First-principles data

[HSE06 hybrid DFT] orthorhombic SrMgGaAl2 in #44: calculated VBM–CBM gap = 0.00 eV
[HSE06 hybrid DFT] cubic Ta6AgSn in #200: calculated VBM–CBM gap = 0.00 eV
[r²SCAN+SOC] Au2InAlS2Se2 in P1: calculated VBM–CBM gap = 1.94 eV
[r2SCAN meta-GGA] cubic VRh in #221, cell parameters taken from VCo: calculated VBM–CBM gap = 0.00 eV
[HSE06 hybrid DFT] tetragonal ScAl2N3 in #119, -2.25% [100] uniaxial strain: calculated VBM–CBM gap = 3.52 eV
[AM05] černýite (Cu2CdSnS4) (remark: doubtful: the gap is so narrow that the bands may be crossed or inverted): calculated VBM–CBM gap = 0.03 eV; vs expt.: band gap 1.45 eV
[HISS+SOC] tetragonal ScSbSe in #129, +1.5% [001] uniaxial strain: calculated VBM–CBM gap = 0.00 eV
[HSE12] HfPdZn2 in F-43m: calculated VBM–CBM gap = 0.00 eV
[HSE06 hybrid DFT] orthorhombic WB2 in #59: calculated VBM–CBM gap = 0.00 eV; vs expt.: WB2 (P63/mmc): band gap 0 eV (metallic, no gap)
[DFT (PBEsol)] pretulite (ScPO4): calculated VBM–CBM gap = 4.70 eV; vs expt.: optical gap 7.5 eV (powder, exciton peak in VUV luminescence excitation spectrum)
[HSE06 hybrid DFT] triclinic MgSc2SeSTe2 in #1: calculated VBM–CBM gap = 2.18 eV
[sX-LDA] trigonal LaYO3 in #156, -0.75% biaxial strain parallel to (0001): calculated VBM–CBM gap = 5.31 eV
[MN15] chalcopyrite MgSiP2 in #122, at 0.5 GPa: calculated VBM–CBM gap = 3.16 eV; vs expt.: MgSiP2 (chalcopyrite, I-42d) at ambient pressure: band gap 2.03 eV
[DFT-LDA] tetragonal ordered Ba0.5Sr0.5Te in #123, at 1 GPa: calculated VBM–CBM gap = 1.47 eV
[HSEsol] monoclinic Sc2Se2O6ClF in #6: calculated VBM–CBM gap = 5.55 eV
[MS2] MgPt3O6 in Cmmm: calculated VBM–CBM gap = 0.38 eV
[HSE12] tetragonal CdPt5P in #123: calculated VBM–CBM gap = 0.00 eV
[HSE12s] Ir5Pt in Cmmm, +2% biaxial strain in the (001) plane, other dimensions held: calculated VBM–CBM gap = 0.00 eV
[B1WC] rhombohedral ordered Ga0.5Al0.5N in #166: calculated VBM–CBM gap = 3.33 eV
[HSE06 hybrid DFT] hexagonal RbKHgP in #186: calculated VBM–CBM gap = 0.00 eV
[WC] SrInClBr2 in P21/m, -1.2% biaxial strain in the (001) plane: calculated VBM–CBM gap = 2.83 eV
[DFT-LDA] tetragonal MoPt2 in #139: calculated VBM–CBM gap = 0.00 eV
[HISS] tetragonal ordered GeS0.8Te0.2 in #119 (remark: doubtful: it relaxed to a cell whose proportions differ from the given one's by over 8%): calculated VBM–CBM gap = 0.00 eV
[TPSSh] hexagonal Mg2ZnBN3 in #194: calculated VBM–CBM gap = 1.62 eV